Hf2ZrS6 in Cm, +2% uniaxial strain along [100]
functional: DFT-PBEsol
remark: doubtful
static permittivity: 37.7

orthorhombic LaGaO3 in Pnma, +1.2% shear strain between [100] and [010]
functional: DFT-PBEsol
static permittivity: 27.1
experiment: unstrained LaGaO3 (Pnma): static permittivity 25 (single crystal)

Al6PAs5 in P3m1, No. 156
functional: DFT-PBEsol
remark: doubtful: two programs disagree under PBEsol
static permittivity: 11.4

CuBS2 in P21, No. 4
functional: DFT-PBEsol
remark: doubtful
static permittivity: 11.5

KScSe2 in R-3m, No. 166, on the lattice of KScS2
functional: r2SCAN+D3(BJ)-ATM
static permittivity: 11.5

Ba2LaTaO6 in R-3, No. 148, -3% biaxial strain in the (0001) plane, other dimensions held
functional: DFT-r2SCAN
static permittivity: 39.4
experiment: unstrained Ba(La0.5Ta0.5)O3 (alloy): static permittivity 27.1 (ceramic, at 8.7 GHz)

BeInAlTe2Se2 in C2, No. 5
functional: DFT-PBEsol
remark: doubtful
static permittivity: 11.2

germanium(IV) selenide (GeSe2) in I-42d, No. 122
functional: DFT-PBEsol
static permittivity: 11.9

BeCN2 in I-4m2, No. 119
functional: DFT-PBEsol
static permittivity: 6.5

RbTlBa2Cl6 in R3, No. 146
functional: DFT-r2SCAN
static permittivity: 7.1

CdMg3S2Te2 in Pm, No. 6
functional: DFT-r2SCAN
static permittivity: 7.9

ordered Al0.5Ga0.5N in R3m, No. 160, +1.6% biaxial strain in the (0001) plane, other dimensions held
functional: DFT-r2SCAN
static permittivity: 9.3

pentalithium gallate (Li5GaO4) in P2/m, No. 10
functional: DFT-PBEsol
static permittivity: 15.0

Sn3NO4F3 in R3, No. 146
functional: DFT-PBEsol
static permittivity: 15.0

strontium hexafluorozirconate (SrZrF6) in Cmme, No. 67, on the lattice of BaZrF6
functional: DFT-r2SCAN
static permittivity: 14.9

CsRb2WO3F3 in R3, No. 146
functional: DFT-PBEsol
static permittivity: 7.9

BaMgSbH in P3m1, No. 156
functional: DFT-PBEsol
static permittivity: 15.7

Mg3Zn3S2TeSe3 in Cm, No. 8
functional: DFT-r2SCAN
static permittivity: 8.2

SrGaAlTe4 in P4/nbm, No. 125, on the lattice of BaGaAlTe4
functional: DFT-r2SCAN
static permittivity: 12.3

KRbH2F4 in I422, at 8 GPa
functional: DFT-r2SCAN
static permittivity: 5.0

LiTaNb2O8 in Cm, No. 8
functional: DFT-r2SCAN
static permittivity: 27.1

MgZnSb2O7 in C2, No. 5
functional: DFT-PBEsol
static permittivity: 10.8

RaZrO3 in Pm-3m, No. 221
functional: r2SCAN+D3(BJ)-ATM
static permittivity: 45.5

CaAg2S2 in P-3m1
functional: DFT-r2SCAN
remark: doubtful
static permittivity: 14.5